C32H34N2O2Se2 (P-1) was studied in MS0, where its electron effective mass equals 2.87 m_e. Mn4V2GeSi (P4/mmm, No. 123) (P4/mmm chemical order, 100% hetero-pairs) was studied in r²SCAN (remark: doubtful), where its density of states within about 0.4 eV of the Fermi level equals 0.485 states/eV per atom, its spin polarisation near the Fermi level equals -94.43 % and its largest spin moment on one atom equals 0.928 μB. Within PET-MAD-S 1.6 (machine-learned potential), GaZnLa (P63mc, No. 186) (remark: without LO-TO splitting) is found to have a highest zone-center phonon of 165 cm-1. Within LDA, Pd2PtFe2Mn (C2/m, No. 12) is found to have a magnetic moment of 1.70 μB/atom. When CuO (tenorite, C2/c) is measured, the density is 6.4 g/cm³. NaCl-type CuO was studied in PBEsol, where its density equals 7.245 g/cm³, its mean distance to the nearest neighbour equals 2.089 Å, its lattice constant a equals 4.178 Å and its mean distance from the Cu site to its 6 nearest neighbours equals 2.089 Å. Al3Fe5 (Cmmm, No. 65) (uniaxial strain ε = -0.75% along [001]) was studied in PBEsol, where its longest distance from Fe to its first shell of neighbours equals 2.942 Å and its mean transverse strain equals 0.189 %. Within HSE06, Ag2TaHf5 (P-4m2, No. 115) (+2.4% [001] uniaxial strain, lateral dimensions fixed) is found to have a density of states within about 0.2 eV of the Fermi level of 0.673 states/eV per atom, an energy relative to the unstrained cell of 8.429 meV/atom and a uniaxial stress, positive in tension of 5.402 GPa. Within r²SCAN, SnFeTh2N2As2 (P-4m2, No. 115) is found to have a lattice constant a of 4.049 Å, a lattice constant c of 9.594 Å, a density of 8.619 g/cm³ and a mean distance to the nearest neighbour of 2.542 Å. In2Sc2BN5 (R3m, No. 160) was studied in PET-OMAD-S (machine-learned potential), where its formation energy equals -0.42 eV/atom. Al3B2As5 (I-4m2) was studied in SCAN, where its electron effective mass equals 0.35 m_e. Within r²SCAN+rVV10, Zr2HfSe3Te3 (P3m1, No. 156) is found to have a density of states within about 0.2 eV of the Fermi level of 0.179 states/eV per atom. Within r²SCAN, Tl4Se5Te (I4/m, No. 87) is found to have a lattice constant a of 9.740 Å, a lattice constant c of 5.935 Å, a density of 7.905 g/cm³, a mean distance to the nearest neighbour of 2.914 Å, a shortest distance from Tl to its first shell of neighbours of 2.978 Å and a longest distance from Tl to its first shell of neighbours of 3.234 Å. CuAg5 (Cmmm) (+3% biaxial strain in the (001) plane) was studied in r²SCAN, where its volume equals 16.5 Å³/atom. Within PBEsol, beta-TiAl2O5 (Cmcm, No. 63) is found to have a transverse speed of sound in a polycrystal of 5.168 km/s and an elastic Debye temperature of 791.6 K. Within LDA, Mg2PbSe2Te (P3m1, No. 156) is found to have a volume of 23.9 Å³/atom. Within r²SCAN, CmPt2 (Fd-3m, No. 227) (remark: without LO-TO splitting) is found to have a highest zone-center phonon of 219 cm-1. YLaO3 (Imma, No. 74) ((100) biaxial strain, ε = +1%) was studied in r²SCAN, where its theoretical smallest direct gap equals 4.206 eV. Al2LuLaO6 (P4/mmm, No. 123) was studied in SevenNet-l3i5 (machine-learned potential), where its formation energy equals -3.22 eV/atom. NiAlSn (F-43m) (on the lattice of NiAlGe) was studied in HSE06, where its density of states within about 0.2 eV of the Fermi level equals 0.228 states/eV per atom and its largest spin moment on one atom equals 0.000 μB. Within PBEsol, WRu2Zn (P4/mmm) (on the lattice of WCo2Zn) is found to have a bulk modulus of 451 GPa. SiSb3 (R-3m, No. 166) was studied in HSE06 (remark: doubtful: it includes the strain energy of another functional's geometry), where its formation energy equals 0.22 eV/atom. Within PBEsol, AlRe4W (F-43m, No. 216) is found to have a density of states within about 0.2 eV of the Fermi level of 0.866 states/eV per atom, a shear modulus (Hill average) of 58.81 GPa, a Young's modulus (Hill average) of 165.4 GPa, an elastic constant C11 of 368.2 GPa, an elastic constant C12 of 258.8 GPa and an elastic constant C44 of 61.73 GPa. PdWSi (Pnma, No. 62) (at the lattice parameters of TiPdSi) was studied in HSE03, where its theoretical band gap equals 0.00 eV. As measured, TiS2 (P-3m1) has a band gap of 0.3 eV (give or take 0.1, an indirect gap, at an unstated temperature, by angle-resolved photoemission, on a nearly stoichiometric sample). Within HSE12s, cubic TiS2 (strained +1.12% in shear between [001] and [110]) is found to have a theoretical band gap of 0.29 eV.